First-principles data

Compound & Symmetry & Functional & Remark & Result & measured \\
\hline
MgMo$_4$O$_8$ & C2, no. 5 & r²SCAN+U & - & largest atomic moment 1.65 μB; magnetisation 0.00 T; lead of parallel spins over the best other order -112 meV per magnetic atom & - \\
SeBr2 & P42/mnm & r2SCAN & - & volume 38 Å³/atom & - \\
(311)-oriented V$_3$Mn$_3$Fe$_4$Si$_2$C$_2$ surface & F-43m, no. 216 & r2SCAN & - & surface energy 2.5 J/m2 & - \\
HgCdO2 & Pmma & r²SCAN+rVV10 & - & volume 14 Å³/atom & HgCdO2 (C2/m): volume 15.04 Å³/atom (diffraction) \\
InI$_2$ & Pnna, no. 52 & DD-r²SCANH with spin-orbit coupling & - & calculated band gap 2.9 eV & - \\
(21-31)-oriented CuSnCl$_3$ surface & R-3c, no. 167 & r²SCAN+rVV10 & perhaps lowered by a distortion & surface energy 0.2 J/m2 & - \\
SnSb2O7 & Pnma & r²SCAN+rVV10 & - & energy of formation -1.6 eV/atom & - \\
Sc$_3$Fe$_2$RuGa$_9$ & P4/mmm, no. 123 & r2SCAN & - & energy of formation -0.5 eV/atom & - \\
Y$_2$Te$_2$S & C2/m, no. 12 & PET-MAD, harmonic, on a structure that the potential relaxed and DFT didn't & - & lowest optical phonon at Γ (negative if imaginary) by a learned potential 38 cm⁻¹; highest phonon at Γ without the LO shift by a learned potential 310 cm⁻¹; lowest phonon among the waves that double the cell (negative if imaginary) by a learned potential 25 cm⁻¹; most imaginary phonon (negative, or 0 if there is none) by a learned potential 0 cm⁻¹; top of the phonon spectrum by a learned potential 323 cm⁻¹; mean phonon frequency by a learned potential 135 cm⁻¹ & - \\
Hf$_2$O$_3$Se & P2$_1$/c, no. 14 & r²SCAN+rVV10 & - & energy of formation -3.2 eV/atom & - \\
(130)-oriented NiFe$_2$O$_4$ surface & Imma, no. 74 & r²SCAN+U & may be polar & surface energy 1.5 J/m2 & - \\
Fe$_2$Ga$_2$Te$_5$ & C2, no. 5 & r²SCAN+rVV10 & - & net moment 0.0 μB/atom & - \\
PdTe & P4$_2$/mmc, no. 131 & r2SCAN & - & shear modulus 11 GPa; Young's modulus 31 GPa & - \\
BaCaCrF$_7$ & P2/c, no. 13 & HSE06 & - & largest atomic moment 2.38 μB; magnetisation 0.24 T; lead of parallel spins over the best other order 0.0 meV per magnetic atom & - \\
Fe$_2$Nb$_4$O$_{13}$ & C2/m, no. 12 & HSE06 & - & calculated band gap 4.0 eV & - \\
V$_5$Mn$_2$Zn$_3$ & Pmma, no. 51 & r2SCAN & - & largest atomic moment 3.08 μB; magnetisation 0.06 T; size of the spin polarisation at Fermi level 4 % & - \\
SrMnWO$_6$ & P312, no. 149 & r²SCAN+U & the magnetic order is undecided & net moment 0.3 μB/atom & - \\
Nd2AlMoO6 & P21/c & r2SCAN & 4f moments left out & largest atomic moment 1.60 μB; magnetisation 0.00 T; lead of parallel spins over the best other order -7 meV per magnetic atom & - \\
MgReF$_6$ & R-3, no. 148 & HSE06 & - & calculated least direct gap 5.74 eV & - \\
BaAgZnO$_3$ & P2$_1$/c, no. 14 & r2SCAN & - & net moment 0.0 μB/atom & - \\
CuFeRu$_2$O$_6$ & C2/m, no. 12 & r²SCAN+U & - & energy of formation -1.2 eV/atom & - \\
YNb$_3$O$_6$ & Immm, no. 71 & r2SCAN & - & net moment 0.0 μB/atom & - \\
VCu$_2$Au & P4/nmm, no. 129 & r2SCAN & the magnetic order is undecided & largest atomic moment 0.81 μB; magnetisation 0.00 T; size of the spin polarisation at Fermi level 0.00 %; lead of parallel spins over the best other order -4 meV per magnetic atom & - \\
BeWN$_2$ & Pnnm, no. 58 & r2SCAN & - & shear modulus 192 GPa; Young's modulus 469 GPa & - \\